SnNb3Se3 (P63/m); r2SCAN meta-GGA; magnetic moment: 0.00 μB/atom
NbTiBaNaO6 (R3m, No. 160); r2SCAN meta-GGA; density: 5.19 g/cm³; energy above competing phases: 22 meV/atom; cohesive energy: 6.18 eV/atom
Mn2SiO4 (Pnma); HSE06 hybrid DFT; volume: 11.6 Å³/atom [lab value: volume 11.62 Å³/atom (diffraction)]
Ti2PbBaO6 (I4mm, No. 107); r2SCAN meta-GGA; density: 6.84 g/cm³; energy above competing phases: 5 meV/atom; cohesive energy: 6.10 eV/atom
Ni12EuB6 (R-3m, No. 166); r2SCAN meta-GGA; largest atomic moment: 6.67 μB; magnetisation: 0.00 T; size of the spin polarisation at Fermi level: 0.0 %; lead of parallel spins over the best other order: -3 meV per magnetic atom
NbNI (Pmmn); r²SCAN+D3; volume: 22.0 Å³/atom
Al2Li3Na3P4 (Pmm2, No. 25); r2SCAN meta-GGA; formation energy: -0.74 eV/atom
Mg2NiIrO6 (R3); r²SCAN+U; density: 6.33 g/cm³
CrB3S6 (R-3, No. 148); r2SCAN meta-GGA; largest atomic moment: 2.73 μB; magnetisation: 0.00 T; lead of parallel spins over the best other order: -11 meV per magnetic atom
InTeBr (P2_1/c, No. 14); HSE06 hybrid DFT; calculated least direct gap: 2.52 eV; calculated band gap with spin-orbit coupling: 2.36 eV
Cd2CaAs2 (P-3m1, No. 164); HSE06 hybrid DFT; formation energy: -0.69 eV/atom
LiBO2 (P21); HSE06 hybrid DFT; calculated least direct gap: 7.23 eV [lab value: LiBO2 (P21/c): optical gap 7.56 eV (vacuum-UV transmission cutoff)]
NaCoSeCl (P4/nmm), double counting: following, kelvin: 600; PBEsol+DMFT at 600 K; magnetic ions' share of the states at the poorer edge of the gap by DMFT, taken as 0 if there is no gap or a wide band sets it: 0.0 %
Na3Se (Pm-3m); GGA-PBE; magnetic moment: 0.00 μB/atom
KCdMn2O8 (R-3); r2SCAN meta-GGA; magnetic moment: 0.08 μB/atom
GaCuRuCa (R3m, No. 160); r2SCAN meta-GGA; calculated band gap: 0.00 eV
B1 KF; GGA-PBE; volume: 19.9 Å³/atom [lab value: volume 19.11 Å³/atom (diffraction)]
Al12Ta2Ti3Si3 (I-4m2, No. 119), spin-unpolarized; GGA-PBE; bulk modulus: 122 GPa
AlBi2S4I (C2/m, No. 12); optB86b-vdW; calculated band gap: 1.55 eV
CaCsGeSe3 (P-31m, No. 162); GGA-PBE; formation energy: -1.17 eV/atom
Y3ScO6 (R-3); r2SCAN meta-GGA; density: 4.80 g/cm³; energy above competing phases: -5 meV/atom; cohesive energy: 7.22 eV/atom
Al2BeS4 (I-42m, No. 121); GGA-PBE; formation energy: -1.07 eV/atom
Li3AlS3 (C2); a fit to the RPA's screening (on r²SCAN's bands); inverse range of the screening: 1.21 Å⁻¹
ZnEu2Si3 (P6/mmm, No. 191); r2SCAN meta-GGA; largest atomic moment: 6.80 μB; magnetisation: 0.00 T; size of the spin polarisation at Fermi level: 0.0 %; lead of parallel spins over the best other order: -2 meV per magnetic atom
V2Li3O5 (C2/c, No. 15); r²SCAN+U; largest atomic moment: 1.45 μB; magnetisation: 0.00 T; lead of parallel spins over the best other order: -52 meV per magnetic atom
AlBeSc (R-3m, No. 166); GGA-PBE; magnetic moment: 0.00 μB/atom
Cr6SiS (Pm-3, No. 200); GGA-PBE; formation energy: -0.14 eV/atom
MoTiP2 (Imm2, No. 44); GGA-PBE; volume: 14.8 Å³/atom
Al2CuSe3Br (Cm, No. 8); HSE06 hybrid DFT; calculated band gap: 2.46 eV
Cr3K4F12 (P4/mmm, No. 123); r²SCAN+U; formation energy: -3.04 eV/atom
Cs2WS4 (Cmc21); HSE06 hybrid DFT; calculated least direct gap: 3.09 eV
ZnMgRb2F6 (P4/mmm, No. 123); r2SCAN meta-GGA; volume: 13.6 Å³/atom